* monoclinic K2ZnZrSeS3 in Cm, no. 8: r2SCAN meta-GGA energy of the cheapest swap of two unlike atoms 1.69 eV
* monoclinic LaAs2P3 in P21/m, no. 11: r2SCAN meta-GGA net moment 0.00 μB per atom
* cubic Co2Mn3O8 in P4332, no. 212: r2SCAN+U energy of formation -1.70 eV per atom
* tetragonal Hg9Cd9Zn2Te4S16 in P-4, no. 81: r2SCAN+rVV10 energy of formation -0.51 eV per atom
* tetragonal VCr4 in I4/m, no. 87: r2SCAN meta-GGA volume 12.9 Å³ per atom
* monoclinic La3AgO6 in P2/m, no. 10: HSE06 hybrid DFT calculated band gap 2.46 eV
* triclinic K8Sr9Sn7HCl38F in P1, no. 1: HSE06 hybrid DFT calculated band gap 3.92 eV
* tetragonal Nd4Si2O7S3 in I41/amd, no. 141: r2SCAN meta-GGA density 5.50 g/cm³, energy above competing phases -21 meV/atom
* Ba2PbTiO6 in Fm-3m: G0W0 with spin-orbit coupling calculated band gap 3.21 eV
* tetragonal BaCuO2 in P42/mmc, no. 131: r2SCANh calculated least direct gap 1.93 eV, density 6.46 g/cm³, energy above competing phases 33 meV/atom
* cubic Ta3Cr3C in Fd-3m, no. 227: r2SCAN meta-GGA calculated band gap 0.00 eV
* cubic VFeRuAl in F-43m, no. 216, temperature: 300: Boltzmann equation in PET-MAD, on a structure that the potential relaxed and DFT didn't (remark: without scattering by electrons) mean lattice thermal conductivity at 300 K by the Boltzmann equation in a learned potential 33.75 W/(m K), lattice thermal conductivity in its best direction at 300 K by the Boltzmann equation in a learned potential 33.75 W/(m K), lattice thermal conductivity in its worst direction at 300 K by the Boltzmann equation in a learned potential 33.75 W/(m K), ratio of the best direction's lattice thermal conductivity to the worst's at 300 K by the Boltzmann equation in a learned potential 1.00, mean lattice thermal conductivity with one isotope of each element at 300 K by the Boltzmann equation in a learned potential 36.93 W/(m K), lattice thermal conductivity along a at 300 K by the Boltzmann equation in a learned potential 33.75 W/(m K)
* monoclinic Rh2InAs in P21/c, no. 14: r2SCAN meta-GGA shear modulus 58 GPa, Young's modulus 153 GPa
* monoclinic CuGe7V8O32 in Cm, no. 8: r2SCAN meta-GGA volume 9.6 Å³ per atom
* monoclinic Ba24LaO25 in C2, no. 5: r2SCAN meta-GGA energy of formation -2.71 eV per atom
* MgTe in F-43m: G0W0 with spin-orbit coupling calculated band gap 3.86 eV [experimental value: band gap = 3.6 eV]
* orthorhombic BaGe2 in Pnma, no. 62: DFT (PBEsol) volume 28.9 Å³ per atom [experimental value: BaGe2 (I41/amd): volume = 27.93 Å³/atom (diffraction)]
* tetragonal PbIn4Te3 in I4/mcm, no. 140: r2SCAN+rVV10 bulk modulus 33 GPa
* rhombohedral YZnAsO in R-3m, no. 166: QSGW with the vertex band gap by QSGW with the vertex 1.83 eV, least direct gap by QSGW with the vertex 1.91 eV [experimental value: YZnAsO (P4/nmm): band gap = 1.9 eV (optical)]
* monoclinic CaZnWO5 in C2/m, no. 12: r2SCAN meta-GGA density 4.53 g/cm³, energy above competing phases 149 meV/atom, cohesive energy 5.63 eV/atom
* Li4Pt7As6 in Im-3m, (211) surface: r2SCAN meta-GGA (remark: on (211), next to Pt) barrier to splitting gaseous CH4 in r2SCAN 1.32 eV, barrier to splitting adsorbed CH4 in r2SCAN 1.54 eV, transition-state energy for splitting CH4 in r2SCAN 1.32 eV, energy of CH4's fragments side by side in r2SCAN 0.67 eV
* tetragonal NbO(AsO4) in P4/n, no. 85: r2SCAN0 calculated least direct gap 6.48 eV, density 4.74 g/cm³, energy above competing phases -56 meV/atom
* tetragonal TlIn7P8 in P-42m, no. 111: r2SCAN+rVV10 volume 25.7 Å³ per atom
* triclinic NaLiCa2Mn2V4(PO4)6 in P1, no. 1: r2SCAN+U energy of formation -2.62 eV per atom